MACE-MPA-0 (machine-learned potential) gives Fe3Co3Pd4 (P3m1) a volume of 13.4 Å³ per atom. r²SCAN predicts that AgZn5 (Cmmm) has a volume of 14.6 Å³ per atom. GGA-PBEsol predicts that CoMn (P3m1) has a volume of 10.2 Å³ per atom. PET-MAD-S 1.6 (machine-learned potential) predicts that Au2Pb3 (P63/mmc) (biaxial ε∥ = +0.5%, (0001) plane) has a volume of 27.5 Å³ per atom. GGA-PBEsol gives In2Ga2BAs5 (Cm) (+1% axial strain in the [100] direction) a volume of 22.7 Å³ per atom. r2SCAN+SOC gives BaIrPb (P4/nmm) a volume of 29.6 Å³ per atom. GGA-PBEsol predicts that Na2BaSrB2O6 (C2/m) (C2/m order with 60% unlike pairs) has a volume of 12.8 Å³ per atom. r²SCAN predicts that GaAl2B2As5 (R3m) has a volume of 19.2 Å³ per atom. PET-OMat-S (machine-learned potential) predicts that Cu2InAlSe4 (Fmm2) has a volume of 23.7 Å³ per atom. PET-OMat-S (machine-learned potential) gives La2GdAg (I4/mmm) a volume of 31.1 Å³ per atom. r²SCAN predicts that Ba3WO6 (Fm-3m) (at a pressure of 15 GPa) has a volume of 15.6 Å³ per atom. vdW-DF-cx gives LaCuO3 (R-3c) (biaxial ε∥ = +1%, (0001) plane) a volume of 11.6 Å³ per atom. Experiment gives unstrained LaCuO3 (R-3c) a volume of 11.54 Å³/atom (diffraction). GGA-PBEsol predicts that Ba2Lu2S5 (Ima2) has a volume of 28.4 Å³ per atom. GGA-PBEsol gives CsNaCd2Sb2 (P-3m1) (+3% axial strain in the [1-100] direction) a volume of 31.8 Å³ per atom. HSE06 gives NiAgAs (F-43m) a volume of 16.2 Å³ per atom. PET-OMat-S (machine-learned potential) predicts that Sc2Al2GaN5 (R-3m) has a volume of 9.9 Å³ per atom. GGA-PBEsol gives Ti5Al6 (Cmmm) a volume of 16.0 Å³ per atom. HSE06 predicts that Ti4Mo3 (Cm) (biaxial ε∥ = +2%, (010) plane) has a volume of 16.5 Å³ per atom. r2SCAN+D3(BJ) gives Y2ScIrAl3Sn2 (Amm2) a volume of 20.7 Å³ per atom. r²SCAN predicts that lithium niobite (LiNbO2) has a volume of 9.5 Å³ per atom. As measured, it has a volume of 9.66 Å³/atom (diffraction). GGA-PBEsol predicts that Ba7In3O2 (Cmmm) has a volume of 31.9 Å³ per atom. mBEEF gives Ga3P2As (Immm) a volume of 17.3 Å³ per atom. GGA-PBEsol gives Cu2Ni3Sn2 (C2/m) (at a pressure of 6 GPa) a volume of 14.7 Å³ per atom. MACE-MPA-0+D3(BJ) (machine-learned potential) gives HfTiNi2Si2 (R3m) a volume of 14.8 Å³ per atom. r²SCAN gives BaCu2Se2 (Pnma) (+2.4% biaxial strain in the (001) plane) a volume of 22.4 Å³ per atom. As measured, unstrained BaCu2Se2 (Pnma) has a volume of 21.78 Å³/atom (diffraction). HSE06+D3 predicts that C7H3F2As (P21/m) (at a pressure of 4 GPa) has a volume of 10.9 Å³ per atom. GGA-PBEsol predicts that Ti4CN3 (Cmmm) has a volume of 9.4 Å³ per atom. PET-MAD-S 1.6 (machine-learned potential) predicts that Cd2Zn2Se3Te (C2) (biaxial ε∥ = +0.5%, (001) plane) has a volume of 27.2 Å³ per atom. SevenNet-l3i5 (machine-learned potential) predicts that Ti3Ag3Co2 (R-3m) has a volume of 15.7 Å³ per atom. GGA-PBEsol gives Cd6SSe4Te (Cm) (at a pressure of 4.5 GPa) a volume of 21.5 Å³ per atom. r2SCAN+D3(BJ) gives In2GaAlP4 (P3m1) a volume of 22.7 Å³ per atom. PET-OMat-S (machine-learned potential) gives MnPtTe (R3m) a volume of 21.3 Å³ per atom.